{"compound": "Mn4CaO8", "space_group": "R-3m, No. 166", "method": "DFT (PBEsol)", "net magnetic moment [μB/atom]": 0.8}
{"compound": "Cu2Ni4PtCo", "space_group": "P3m1, No. 156", "method": "DFT (PBE)", "net magnetic moment [μB/atom]": 0.5}
{"compound": "CoMnLi2O3", "space_group": "P212121, No. 19", "method": "PBE+U", "net magnetic moment [μB/atom]": 0.3}
{"compound": "FeLiK2F6", "space_group": "P-3m1, No. 164", "method": "PBE+U", "net magnetic moment [μB/atom]": 0.5}
{"compound": "Co2ZnGe", "space_group": "Fm-3m, No. 225", "system": "lattice fixed to that of FeCo2Ge", "method": "DFT (r2SCAN)", "net magnetic moment [μB/atom]": 0.2}
{"compound": "CaMn2Pb2", "space_group": "I4/mmm", "system": "spins alternating (001) planes", "method": "DFT (PBE)", "net magnetic moment [μB/atom]": 0.0}
{"compound": "Pb2MnTiSi2", "space_group": "C2/m, No. 12", "method": "DFT (PBEsol)", "net magnetic moment [μB/atom]": 0.6}
{"compound": "cobalt(II) oxide", "space_group": "R3m, No. 160", "system": "-3% (0001) biaxial strain", "method": "PBE+U", "net magnetic moment [μB/atom]": 0.0}
{"compound": "FeRuAl2O6", "space_group": "R3, No. 146", "method": "DFT (r2SCAN)", "net magnetic moment [μB/atom]": 0.4}
{"compound": "manganese phosphorus triselenide", "space_group": "R-3, No. 148", "method": "DFT-LDA", "remark": "not the ground state", "net magnetic moment [μB/atom]": 0.9}
{"compound": "K2Mn2CoO4", "space_group": "C2/c", "method": "PBE+U", "net magnetic moment [μB/atom]": 0.0}
{"compound": "Co", "space_group": "Im-3m", "method": "DFT (r2SCAN)", "net magnetic moment [μB/atom]": 1.9, "expt.": "saturation moment per atom 1.41 μB (bcc)"}
{"compound": "VPbSe3", "space_group": "Pm-3m, No. 221", "method": "r²SCAN+rVV10", "remark": "not the ground state; doubtful", "net magnetic moment [μB/atom]": 0.2}
{"compound": "Ni6Pd3Fe2Mn", "space_group": "Pmm2, No. 25", "system": "+0.8% (001) biaxial strain", "method": "vdW-DF-C09", "net magnetic moment [μB/atom]": 1.2}
{"compound": "Fe6NbGe6", "space_group": "P6/mmm, No. 191", "method": "LDA (VWN)", "net magnetic moment [μB/atom]": 0.6}
{"compound": "Heusler MnNi2Sb", "space_group": "Fm-3m", "method": "DFT (PBEsol)", "net magnetic moment [μB/atom]": 1.0, "expt.": "saturation moment per atom 0.8175 μB (low-temperature magnetization)"}